We ran HSE12s on IrPdCuGa (space group F-43m) (at a pressure of 10 GPa) (remark: without LO-TO splitting) and found that its maximum zone-center phonon frequency (no LO-TO splitting) is 237 cm-1.

We ran hybrid DFT (HSE06) on CsAg2Br3 (space group Immm) (on the lattice of CsAg2Cl3) (remark: without LO-TO splitting) and found that its maximum zone-center phonon frequency (no LO-TO splitting) is 178 cm-1.

When SnB2TiO6 (space group R-3) is calculated with DFT (r2SCAN) (remark: without LO-TO splitting), the maximum zone-center phonon frequency (no LO-TO splitting) is 1223 cm-1.

We ran PET-MAD-S 1.6 (machine-learned potential) on ordered Cd0.75Zn0.25S0.75Te0.25 (space group R3m) (remark: without LO-TO splitting) and found that its maximum zone-center phonon frequency (no LO-TO splitting) is 275 cm-1.

When In3Al2NP4 (space group Imm2) is calculated with GFN1-xTB (tight binding) (remark: without LO-TO splitting), the maximum zone-center phonon frequency (no LO-TO splitting) is 492 cm-1.

When ScHfTaO6 (space group P42nm) (uniaxially strained by +4.5% along [100]) is calculated with DFT-PBEsol (remark: without LO-TO splitting), the maximum zone-center phonon frequency (no LO-TO splitting) is 805 cm-1.

We ran DFT-PBEsol on Mg2Cd5STe6 (space group R3m) (+2.4% biaxial strain in the (0001) plane, other dimensions held) (remark: without LO-TO splitting) and found that its maximum zone-center phonon frequency (no LO-TO splitting) is 341 cm-1.

We ran PET-OMAD-S (machine-learned potential) on RhRuAl2 (space group Fm-3m) (with the lattice vectors of RhCoAl2) (remark: without LO-TO splitting) and found that its maximum zone-center phonon frequency (no LO-TO splitting) is 380 cm-1.

We ran DFT-PBEsol on TiZn2Ga (space group P4/mmm) (remark: without LO-TO splitting) and found that its maximum zone-center phonon frequency (no LO-TO splitting) is 282 cm-1.

We ran DFT-PBEsol on Ti2CuPd5 (space group I4/mmm) (biaxially strained by -1.2% in the (001) plane) (remark: without LO-TO splitting) and found that its maximum zone-center phonon frequency (no LO-TO splitting) is 256 cm-1.

When Ca3GeF2 (space group Cmcm) is calculated with PBE0 (remark: without LO-TO splitting), the maximum zone-center phonon frequency (no LO-TO splitting) is 442 cm-1.

When Ag2PbSeTe2 (space group Cmc21) is calculated with DFT (r2SCAN) (remark: without LO-TO splitting), the maximum zone-center phonon frequency (no LO-TO splitting) is 157 cm-1.

We ran DFT-PBEsol on LiSb3O4Cl2 (space group Amm2) (biaxially strained by +1% in the (100) plane) (remark: without LO-TO splitting) and found that its maximum zone-center phonon frequency (no LO-TO splitting) is 557 cm-1.

We ran EAM (force field) on CuAl5 (space group C2/m) (remark: without LO-TO splitting) and found that its maximum zone-center phonon frequency (no LO-TO splitting) is 311 cm-1.

When TiTaSb (space group I4/mmm) (+3.6% shear strain between [001] and [110]) is calculated with SevenNet-0 (machine-learned potential) (remark: without LO-TO splitting), the maximum zone-center phonon frequency (no LO-TO splitting) is 189 cm-1.

We ran rVV10 on ordered PtSe1.2Te0.8 (space group P3m1) (at a pressure of 1.5 GPa) (remark: without LO-TO splitting) and found that its maximum zone-center phonon frequency (no LO-TO splitting) is 191 cm-1.

We ran HSE06+D3(BJ) on PF3 (space group Ama2) (remark: without LO-TO splitting) and found that its maximum zone-center phonon frequency (no LO-TO splitting) is 867 cm-1.

When gamma′-trinickel aluminide (space group Pm-3m) (biaxially strained by +2.4% in the (110) plane) is calculated with DFT-PBEsol (remark: without LO-TO splitting), the maximum zone-center phonon frequency (no LO-TO splitting) is 342 cm-1.

We ran DFT (r2SCAN) on GeSi3 (space group C2/m) (remark: without LO-TO splitting) and found that its maximum zone-center phonon frequency (no LO-TO splitting) is 507 cm-1. Experimentally, Si0.75Ge0.25 (diamond-type random alloy, Fd-3m) has a highest zone-centre phonon of 502 cm⁻¹ (film, 300 K, Raman scattering).

When cubic MgTi2O4 (biaxially strained by +2% in the (110) plane) is calculated with DFT (r2SCAN) (remark: without LO-TO splitting), the maximum zone-center phonon frequency (no LO-TO splitting) is 632 cm-1.

When Sr3SSe2 (space group P-3m1) (uniaxially strained by -0.5% along [1-100]) is calculated with HISS (remark: without LO-TO splitting), the maximum zone-center phonon frequency (no LO-TO splitting) is 241 cm-1.

We ran DFT (r2SCAN) on PdPtAgGa (space group I4/mmm) (remark: without LO-TO splitting) and found that its maximum zone-center phonon frequency (no LO-TO splitting) is 224 cm-1.

When NbCoGe (space group P4/nmm) is calculated with DFT (r2SCAN) (remark: without LO-TO splitting), the maximum zone-center phonon frequency (no LO-TO splitting) is 319 cm-1.

When V2Sn (space group I4/mmm) (+2% biaxial strain in (100), no Poisson relaxation) is calculated with PET-OMat-S (machine-learned potential) (remark: without LO-TO splitting), the maximum zone-center phonon frequency (no LO-TO splitting) is 270 cm-1.